{"compound": "Ir1 K4 S4", "space_group": "C2/m", "method": "DFT (r2SCAN)", "remark": "not the ground state", "incompressibility [GPa]": 22}
{"compound": "Fe1 La1 Sn2", "space_group": "Cmcm", "method": "DFT (PBEsol)", "volume [Å³/atom]": 23.4}
{"compound": "ordered Cd0.75Hg0.25S0.75Se0.25", "space_group": "P4/mmm", "method": "DFT (PBEsol)", "incompressibility [GPa]": 81}
{"compound": "Cu2 Ga3 Ti3", "space_group": "P-62m", "method": "WC", "theoretical E_gap [eV]": 0.00}
{"compound": "Al4 Bi1 P1 Sb2", "space_group": "I-42m", "method": "DFT (PBEsol)", "enthalpy of formation [eV atom⁻¹]": -0.12}
{"compound": "Al3As2Sb", "space_group": "Immm", "method": "DFT (PBEsol)", "volume [Å³/atom]": 19.7}
{"compound": "Ga4 In2 S3 Te3", "space_group": "Cm", "method": "DFT-LDA", "me* [m_0]": 0.21}
{"compound": "Hf8 Si1", "space_group": "I4/mmm", "method": "DFT (PBEsol)", "incompressibility [GPa]": 118}
{"compound": "Fe5 Si1 Sn2", "space_group": "Cmmm", "method": "DFT (PBEsol)", "remark": "not the ground state", "magnetic moment per atom [μ_B/atom]": 0.20}
{"compound": "Cs2 H6 Li1 Mn1", "space_group": "P-3m1", "method": "CAM-B3LYP", "largest atomic spin magnetic moment [μB]": 1.730}
{"compound": "Cr1 Fe5 Si2", "space_group": "I4/mmm", "system": "at the lattice parameters of CrFe5Al2", "method": "PBEsol+DMFT", "theoretical E_gap [eV]": 0.00}
{"compound": "Rb1 Se4 Tl1 Y2", "space_group": "P-6m2", "method": "HSE12s", "theoretical E_gap [eV]": 2.44}
{"compound": "ordered Mg0.2Hg0.8Se0.2Te0.8", "space_group": "Imm2", "method": "DFT (PBEsol)", "volume [Å³/atom]": 33.2}
{"compound": "Se4 Si1 Y5", "space_group": "I4/m", "method": "MACE-MPA-0 (machine-learned potential)", "arithmetic mean of the Voigt and Reuss shear moduli [GPa]": 42.91, "Young's modulus (Voigt–Reuss–Hill average) [GPa]": 107.0, "second-order elastic constant C11 [GPa]": 142.5, "second-order elastic constant C12 [GPa]": 37.27, "second-order elastic constant C13 [GPa]": 21.36, "second-order elastic constant C33 [GPa]": 192.1}
{"compound": "C1 Ga1 Mo2", "space_group": "P-6m2", "method": "PBEsol+DMFT", "theoretical E_gap [eV]": 0.00, "measured": "C1 Ga1 Mo2 (P63/mmc): band gap 0 eV (a metal, no gap)"}
{"compound": "Cl6 Ga1 Ti1", "space_group": "R-3", "method": "SevenNet-0 (machine-learned potential)", "volume [Å³/atom]": 23.8}
{"compound": "Te4 V1 W1", "space_group": "Cmm2", "method": "hybrid DFT (HSE06)", "theoretical E_gap [eV]": 0.00}
{"compound": "Y3Sc3AsS5", "space_group": "Cm", "method": "DFT-LDA", "DOS within ~0.4 eV of EF [states/eV per atom]": 0.467}
{"compound": "Ta7Co6 mu phase", "system": "at p = 3 GPa", "method": "PET-MAD-S 1.6 (machine-learned potential)", "volume [Å³/atom]": 13.9}
{"compound": "Co1 La1 Zn3", "space_group": "Pm-3m", "system": "at p = 15 GPa", "method": "DFT (r2SCAN)", "DOS within ~0.2 eV of EF [states/eV per atom]": 0.568, "spin polarization around the Fermi energy [%]": 8.52, "largest atomic spin magnetic moment [μB]": 0.548}
{"compound": "Cd6 S1 Se2 Te3", "space_group": "Pmm2", "method": "DFT (r2SCAN)", "lowest zone-center optical phonon frequency (negative if imaginary) [cm-1]": 27.56}
{"compound": "Mn1 O6 Sr1 W1", "space_group": "P312", "method": "hybrid DFT (HSE06)", "second-order elastic constant C33 [GPa]": 122.9, "second-order elastic constant C44 [GPa]": 39.22, "largest atomic spin magnetic moment [μB]": 2.755, "Poisson's ratio (Voigt–Reuss–Hill average)": 0.299, "polycrystalline P-wave velocity [km/s]": 5.503, "polycrystalline shear wave velocity [km/s]": 2.947}
{"compound": "F6 Ge2 Ni1", "space_group": "C2/m", "method": "r²SCAN+rVV10", "largest atomic spin magnetic moment [μB]": 1.767}
{"compound": "F2 O6 P2 Si1", "space_group": "P-3", "system": "biaxial ε∥ = -0.75%, (0001) plane", "method": "r²SCAN+D3(BJ)", "volume [Å³/atom]": 11.1}